Calculated properties

tetragonal CaNiRhSi$_{2}$ (100) (I$\bar{4}$m2, tetragonal) (7.9 Å thick layer) was studied in DFT (LDA) (remark: doubtful: it includes the strain energy of another functional's geometry), where its surface energy equals 1.74 J m-2.

A (11$\bar{2}$0)-oriented surface of hexagonal hafnium(III) nitride (HfN) (P6$_{3}$/mmc, hexagonal) (4.7 Å thick layer) was studied in DFT-PBEsol (remark: doubtful), where its electronic density of states near the Fermi level (within about 0.2 eV) equals 0.468 states/eV per atom.

tetragonal Nb$_{4}$Ti$_{4}$Zn (100) (I4/mmm, tetragonal) (14.0 Å thick layer) was studied in DFT-PBEsol, where its electronic density of states near the Fermi level (within about 0.2 eV) equals 1.262 states/eV per atom.

Experiment gives undoped ScCuO2 (3-layer polytype, R-3m) an optical gap of 3.88 eV (powder, UV-vis absorption spectra). Within hybrid DFT (HSE06), Hf substituting for Cu in delafossite ScCuO2 (R-3m) (1 in 7) is found to have a calculated widest band gap in the vicinity of the Fermi level of 1.363 eV, a calculated energy separation between the highest filled and lowest empty states of 0.000 eV, a total spin moment m$_{s}$ of the cell of 1 μB and a maximum spin magnetic moment on a single atom of 0.210 μB.